{"compound": "Sc6As5Te", "space_group": "C2/m", "system": "neutral Te-on-As antisite (site 1 of 3), 36-atom cell, from the pure elements", "method": "MS1", "remark": "doubtful: it includes the strain energy of another functional's geometry", "formation energy [eV]": 0.68}
{"compound": "orthorhombic MoSeTe", "space_group": "Pnnm, no. 58", "system": "two-dimensional (2D) nanosheet, thickness of 3 layers", "method": "r²SCAN+D3(BJ)", "ionization potential [eV]": 5.00}
{"compound": "tetragonal cesium pentafluoroaluminate", "space_group": "P4/mmm, no. 123", "system": "Si-for-Al substitution (SiAl), site fraction 1/4", "method": "r²SCAN+rVV10", "computed widest gap near the Fermi level [eV]": 6.120, "computed gap between filled and empty levels [eV]": 0.000}
{"compound": "In4Ga3P3Sb4", "space_group": "P1", "system": "Al substituting for In (site 2 of 4), 1 in 8", "method": "vdW-DF2", "remark": "doubtful: it includes the strain energy of another functional's geometry", "substitution energy [eV]": -0.68}
{"compound": "monoclinic TiSn3S4Te4", "space_group": "Cm, no. 8", "system": "neutral antisite S on the Sn sublattice (SSn) (next to 3 S and 3 Te), 24-atom supercell, elemental reference states", "method": "PBEsol", "remark": "doubtful: the cell, or its vacuum, may be too small for this result", "formation energy [eV]": 1.28}
{"compound": "rhombohedral KLi2As", "space_group": "R-3m, no. 166", "system": "S-for-As substitution (SAs), site fraction 1/16", "method": "LDA", "remark": "doubtful", "net spin moment of the cell [μB]": 0.007, "largest spin moment on one atom [μB]": 0.000}
{"compound": "Nb3WSi2C6", "space_group": "P3m1", "method": "PBEsol", "density of states within about 0.4 eV of the Fermi level [states/eV per atom]": 0.451}
{"compound": "hexagonal NaGeP", "space_group": "P6_3mc, no. 186", "system": "(11-20) facet, 10.9-Å-thick slab", "method": "HISS", "remark": "doubtful: it includes the strain energy of another functional's geometry", "surface energy [J/m²]": 0.80}
{"compound": "Ti2InS", "space_group": "R3m", "system": "(11-20) surface, 10.0 Å film", "method": "PBEsol", "surface energy [J/m²]": 1.41}
{"compound": "tetragonal Ba3CaMg2", "space_group": "P4/mmm, no. 123", "method": "PBEsol", "density of states within about 0.2 eV of the Fermi level [states/eV per atom]": 1.116, "shear modulus (Hill average) [GPa]": 10.02, "Young's modulus (Hill average) [GPa]": 24.67, "elastic constant C11 [GPa]": 23.98, "elastic constant C12 [GPa]": 9.59, "elastic constant C13 [GPa]": 12.69}
{"compound": "Hf3Al2", "system": "film with its surfaces parallel to the (100) planes, thickness ~11 Å, Ga replacing the outermost Al atoms", "method": "r²SCAN", "work function [eV]": 3.83}
{"compound": "orthorhombic Al2NP", "space_group": "Pmn2_1, no. 31", "system": "neutral N self-interstitial (N_{i}), 32-atom supercell, elemental reference states", "method": "r²SCAN+rVV10", "remark": "doubtful: it includes the strain energy of another functional's geometry", "formation energy [eV]": 0.41}
{"compound": "Ti3TaC", "space_group": "C2/m", "system": "F substituting for C, 1 in 6", "method": "r²SCAN", "substitution energy [eV]": -1.84}
{"compound": "orthorhombic CrAl", "space_group": "Imma, no. 74", "method": "LDA", "density of states within about 0.4 eV of the Fermi level [states/eV per atom]": 0.762}
{"compound": "rhombohedral Y7CoI12", "space_group": "R-3, no. 148", "method": "MACE-MPA-0 (machine-learned potential)", "formation energy [eV per atom]": -1.38}
{"compound": "tetragonal Ti3MoRu2", "space_group": "P4/mmm, no. 123", "system": "Ag-for-Ru substitution (AgRu), site fraction 1/8", "method": "LDA", "remark": "doubtful: it includes the strain energy of another functional's geometry", "substitution energy [eV]": 1.69}
{"compound": "ScPt5Sb", "space_group": "P4/mmm", "method": "MACE-MPA-0 (machine-learned potential)", "volume [Å³ per atom]": 17.7}
{"compound": "monoclinic Cs2KCr3Te6", "space_group": "C2/m, no. 12", "method": "MACE-MPA-0 (machine-learned potential)", "volume [Å³ per atom]": 32.6}
{"compound": "Sc4C2SbP", "space_group": "P-6m2", "system": "As substituting for Sb, 1 in 4", "method": "HSE06", "remark": "doubtful: it includes the strain energy of another functional's geometry", "substitution energy [eV]": 0.03}
{"compound": "Y4SnC2Bi", "space_group": "P-6m2", "system": "(11-20) surface, 9.0 Å film", "method": "r²SCAN", "density of states within about 0.2 eV of the Fermi level [states/eV per atom]": 0.294}
{"compound": "triclinic Ga4Al2AsSb5", "space_group": "P1, no. 1", "system": "Sn-for-Ga substitution (SnGa) (next to 4 Sb), site fraction 1/12", "method": "r²SCAN", "lattice constant a [Å]": 6.109, "lattice constant b [Å]": 7.460, "lattice constant c [Å]": 8.662, "mean distance from the doped site to its 4 nearest neighbours [Å]": 2.822, "change in volume per atom [%]": 2.167}
{"compound": "tetragonal TiCo2Al3", "space_group": "P4/mmm, no. 123", "system": "neutral vacant Co site (VCo), 24-atom supercell, elemental reference states", "method": "SevenNet-l3i5 (machine-learned potential)", "formation energy [eV]": 1.20}
{"compound": "tetragonal Zr2Si2TeSe", "space_group": "P4mm, no. 99", "system": "Ge-for-Si substitution (GeSi), site fraction 1/8", "method": "PBEsol", "substitution energy [eV]": 0.11}
{"compound": "ScZr4In", "space_group": "Cmmm", "system": "(010) surface, 21.2 Å film", "method": "WC", "density of states within about 0.2 eV of the Fermi level [states/eV per atom]": 1.415}
{"compound": "ZrMoWO8", "space_group": "Cc", "method": "MS0", "median energy of the optical transitions [eV]": 7.153}
{"compound": "MgCd3Hg3Te7", "space_group": "Cm", "method": "HSE06", "computed widest gap near the Fermi level [eV]": 0.768, "computed gap between filled and empty levels [eV]": 0.768}
{"compound": "antifluorite Li2S", "space_group": "Fm-3m", "expt.": "volume 15.62 Å³/atom (diffraction)", "method": "SevenNet-0 (machine-learned potential)", "volume [Å³ per atom]": 15.6}
{"compound": "Y8CP3S4", "space_group": "R-3m", "system": "neutral Y interstitial, 32-atom cell, from the pure elements", "method": "HSE06", "remark": "doubtful: it includes the strain energy of another functional's geometry", "formation energy [eV]": 5.41}
{"compound": "rhombohedral PtAg", "space_group": "R-3m, no. 166", "system": "(10-11) facet, 9.6-Å-thick slab", "method": "r²SCAN+rVV10", "work function [eV]": 4.79}
{"compound": "rhombohedral Na2Sc2TiSn3O12", "space_group": "R3, no. 146", "method": "r²SCAN", "density [g/cm³]": 5.158, "mean distance to the nearest neighbour [Å]": 2.035, "lattice constant a [Å]": 5.367, "lattice constant c [Å]": 28.33, "mean distance from Ti to its 3 nearest neighbours [Å]": 1.894, "mean distance from Sn to its 3 nearest neighbours [Å]": 2.035}
{"compound": "triclinic Hf4Zr3ScAl12", "space_group": "P1, no. 1", "method": "r²SCAN", "mean distance from Sc to its 13 nearest neighbours [Å]": 3.093}
{"compound": "rhombohedral Mg3Au2Ag2", "space_group": "R-3m, no. 166", "method": "PBEsol", "lowest optical phonon at the zone centre (negative if imaginary) [cm⁻¹]": 51.64}